Mn3Pd2Te8 in C2/m, No. 12 by HSE06 hybrid DFT → calculated band gap 0.00 eV
LiPuO2(PO4) in P-1, No. 2 by HSE06 hybrid DFT → calculated band gap 3.16 eV
Co2P3O10 in P2_1/m, No. 11 by HSE06 hybrid DFT → calculated band gap 0.80 eV
ScTaO4 in C2/c, No. 15 by HSE06 hybrid DFT → calculated band gap 5.44 eV
KRhBeH6 in P312, No. 149 by HSE06 hybrid DFT → calculated band gap 2.71 eV
RuRh5Pt2 in I4/mmm by r2SCAN meta-GGA → calculated band gap 0.00 eV
Sr4AsSe2Cl in I4/mmm, No. 139 by HSE06 hybrid DFT → calculated band gap 1.90 eV
NbFeIrZn in F-43m, No. 216 by r2SCAN meta-GGA → calculated band gap 0.00 eV
Zn3Mo2O9 in P2_1/m, No. 11 by GW (G₀W₀@r²SCAN) → calculated band gap 5.45 eV
TiHg in P4/mmm, No. 123 by r2SCAN meta-GGA → calculated band gap 0.00 eV
Na2LiTlCl4 in Cmcm by r²SCAN+rVV10 → calculated band gap 4.67 eV
Ba2LaRuO6 in R-3, No. 148 by HSE06 hybrid DFT → calculated band gap 2.43 eV
Cs2ScInBr6 in R-3, No. 148 by HSE06 hybrid DFT → calculated band gap 3.14 eV
SeS2 in P1 by GW (G₀W₀@r²SCAN) → calculated band gap 2.92 eV
YbAl2Si2O8 in P-3c1, No. 165 by HSE06 hybrid DFT → calculated band gap 2.34 eV
Y2Zn6Al in C2/m by r2SCAN meta-GGA → calculated band gap 0.00 eV
K2PuSnTe4 in P2/m, No. 10 by HSE06 hybrid DFT → calculated band gap 0.00 eV
Cs3RbK2As2 in P3m1, No. 156 by HSE06 hybrid DFT → calculated band gap 0.63 eV
PtSiSb in Pbca, No. 61 by r2SCAN meta-GGA → calculated band gap 0.21 eV
YVO3 in C2/c by HSE06 hybrid DFT → calculated band gap 2.84 eV [experimental value: YVO3 (orthorhombic distorted perovskite, Pnma): band gap 1.6 eV (single crystal, spectroscopic ellipsometry)]
K2PbTeO6 in R3, No. 146 by r2SCAN meta-GGA → calculated band gap 2.16 eV
C24H18N10O10 in P-1, No. 2 by HSE06 hybrid DFT → calculated band gap 3.18 eV
Mg3Rh2Si3 in Pnma, No. 62 by HSE06 hybrid DFT → calculated band gap 0.00 eV
Y2ScSbO7 in Imma, No. 74 by r2SCAN meta-GGA → calculated band gap 3.68 eV